Simulation summary

* orthorhombic ordered Ba0.5Sr1.5Ge (space group No. 26): DFT (r2SCAN) band gap pressure coefficient -33.6 meV/GPa, computed ∂Eg/∂(ln V) 0.97 eV, computed slope of the minimum direct gap vs. ln(V/V0) 0.97 eV, bulk modulus B 28.8 GPa
* lüneburgite (Mg3[BPO4(OH)3]2·6H2O): r2SCAN+rVV10 band gap pressure coefficient 117 meV/GPa, computed ∂Eg/∂(ln V) -6.57 eV, computed slope of the minimum direct gap vs. ln(V/V0) -7.39 eV, bulk modulus B 56.2 GPa
* triclinic C26H46O4 (space group No. 2): r2SCAN+rVV10 band gap pressure coefficient -50.8 meV/GPa, computed ∂Eg/∂(ln V) 0.62 eV, computed slope of the minimum direct gap vs. ln(V/V0) 0.38 eV, bulk modulus B 12.3 GPa
* orthorhombic BaSrMgS3 (space group No. 62): r2SCAN+rVV10 band gap pressure coefficient -36.8 meV/GPa, computed ∂Eg/∂(ln V) 1.85 eV, computed slope of the minimum direct gap vs. ln(V/V0) 1.85 eV, bulk modulus B 50.2 GPa
* BaMgZn2F8 (space group P-1): DFT (r2SCAN) band gap pressure coefficient 29.5 meV/GPa, computed ∂Eg/∂(ln V) -1.47 eV, computed slope of the minimum direct gap vs. ln(V/V0) -1.21 eV, bulk modulus B 49.8 GPa
* monoclinic C6H16N2O6 (space group No. 4): r2SCAN+rVV10 band gap pressure coefficient -13.8 meV/GPa, computed ∂Eg/∂(ln V) 0.30 eV, computed slope of the minimum direct gap vs. ln(V/V0) -0.36 eV, bulk modulus B 21.5 GPa
* orthorhombic copper metasilicate (CuSiO3) (space group No. 51): r2SCAN+rVV10 band gap pressure coefficient 6.6 meV/GPa, computed ∂Eg/∂(ln V) -0.32 eV, computed slope of the minimum direct gap vs. ln(V/V0) -0.45 eV, d(log moment)/d(log volume) 0.04, bulk modulus B 47.7 GPa
* hexagonal Cs2TiGe3O9 (space group No. 176): DFT (r2SCAN) band gap pressure coefficient 53.6 meV/GPa, computed ∂Eg/∂(ln V) -3.74 eV, computed slope of the minimum direct gap vs. ln(V/V0) -4.02 eV, bulk modulus B 69.9 GPa
* orthorhombic Ca2C3 (space group No. 43): DFT (r2SCAN) band gap pressure coefficient -27.7 meV/GPa, computed ∂Eg/∂(ln V) 1.49 eV, computed slope of the minimum direct gap vs. ln(V/V0) 1.24 eV, bulk modulus B 53.9 GPa [expt.: Ca2C3 (monoclinic C2/m): bulk modulus 84 GPa (synchrotron powder XRD on decompression)]
* tetragonal manganese thiogallate (MnGa2S4) (space group No. 121): DFT (r2SCAN) band gap pressure coefficient 22.4 meV/GPa, computed ∂Eg/∂(ln V) -1.04 eV, computed slope of the minimum direct gap vs. ln(V/V0) -1.04 eV, d(log moment)/d(log volume) 0.03, bulk modulus B 46.3 GPa
* triclinic C8H21NO4S (space group No. 2): r2SCAN+rVV10 band gap pressure coefficient 341 meV/GPa, computed ∂Eg/∂(ln V) -3.60 eV, computed slope of the minimum direct gap vs. ln(V/V0) -3.70 eV, bulk modulus B 10.6 GPa
* monoclinic Mg2MnTe3 (space group No. 9): r2SCAN+rVV10 band gap pressure coefficient -43.2 meV/GPa, computed ∂Eg/∂(ln V) 1.73 eV, computed slope of the minimum direct gap vs. ln(V/V0) 1.40 eV, d(log moment)/d(log volume) 0.11, bulk modulus B 40.0 GPa
* orthorhombic Cs2LiLa(BO3)2 (space group No. 57): DFT (r2SCAN) band gap pressure coefficient 87.9 meV/GPa, computed ∂Eg/∂(ln V) -4.85 eV, computed slope of the minimum direct gap vs. ln(V/V0) -4.85 eV, bulk modulus B 55.1 GPa
* AlMoSbO6 (space group P-31c): DFT (r2SCAN) band gap pressure coefficient -1.9 meV/GPa, computed ∂Eg/∂(ln V) 0.44 eV, computed slope of the minimum direct gap vs. ln(V/V0) 0.40 eV, d(log moment)/d(log volume) 0.20, bulk modulus B 227 GPa
* orthorhombic V3OF7 (space group No. 20): r2SCAN+U band gap pressure coefficient -10.2 meV/GPa, computed ∂Eg/∂(ln V) 0.88 eV, computed slope of the minimum direct gap vs. ln(V/V0) 0.83 eV, d(log moment)/d(log volume) 0.13, bulk modulus B 86.3 GPa
* In3AsS3 (space group Cm): r2SCAN+rVV10 band gap pressure coefficient 89.4 meV/GPa, computed ∂Eg/∂(ln V) -2.76 eV, computed slope of the minimum direct gap vs. ln(V/V0) -1.94 eV, bulk modulus B 30.9 GPa
* tetragonal C14H18Cl2HgN2 (space group No. 117): r2SCAN+rVV10 band gap pressure coefficient -160 meV/GPa, computed ∂Eg/∂(ln V) 2.16 eV, computed slope of the minimum direct gap vs. ln(V/V0) 1.17 eV, bulk modulus B 13.5 GPa
* monoclinic Ta2CoIrSn2 (space group No. 6): DFT (r2SCAN) band gap pressure coefficient 1.8 meV/GPa, computed ∂Eg/∂(ln V) -0.33 eV, computed slope of the minimum direct gap vs. ln(V/V0) -0.36 eV, bulk modulus B 187 GPa
* sodalite-type tetracalcium trialuminate: DFT (r2SCAN) band gap pressure coefficient 55.9 meV/GPa, computed ∂Eg/∂(ln V) -5.65 eV, computed slope of the minimum direct gap vs. ln(V/V0) -6.04 eV, bulk modulus B 101 GPa
* Dy3GaO6 (space group Cmc21): DFT (r2SCAN) (remark: 4f levels left out) band gap pressure coefficient 22.0 meV/GPa, computed ∂Eg/∂(ln V) -3.44 eV, computed slope of the minimum direct gap vs. ln(V/V0) -3.92 eV, bulk modulus B 156 GPa
* tetragonal RbNdTe4 (space group No. 125): r2SCAN+rVV10 (remark: 4f levels left out) band gap pressure coefficient -22.7 meV/GPa, computed ∂Eg/∂(ln V) 0.63 eV, computed slope of the minimum direct gap vs. ln(V/V0) 1.46 eV, bulk modulus B 27.7 GPa
* tetragonal Mg3MnO4 (space group No. 139): r2SCAN+U band gap pressure coefficient 22.8 meV/GPa, computed ∂Eg/∂(ln V) -3.71 eV, computed slope of the minimum direct gap vs. ln(V/V0) -4.36 eV, d(log moment)/d(log volume) 0.09, bulk modulus B 163 GPa
* Co2SiO4 (space group Pnma): r2SCAN+U band gap pressure coefficient -22.2 meV/GPa, computed ∂Eg/∂(ln V) 3.24 eV, computed slope of the minimum direct gap vs. ln(V/V0) 3.30 eV, d(log moment)/d(log volume) 0.06, bulk modulus B 146 GPa [expt.: bulk modulus 150.2 GPa (olivine)]
* cubic ZrRhAs (space group No. 216): DFT (r2SCAN) band gap pressure coefficient 13.3 meV/GPa, computed ∂Eg/∂(ln V) -2.12 eV, computed slope of the minimum direct gap vs. ln(V/V0) -7.21 eV, bulk modulus B 160 GPa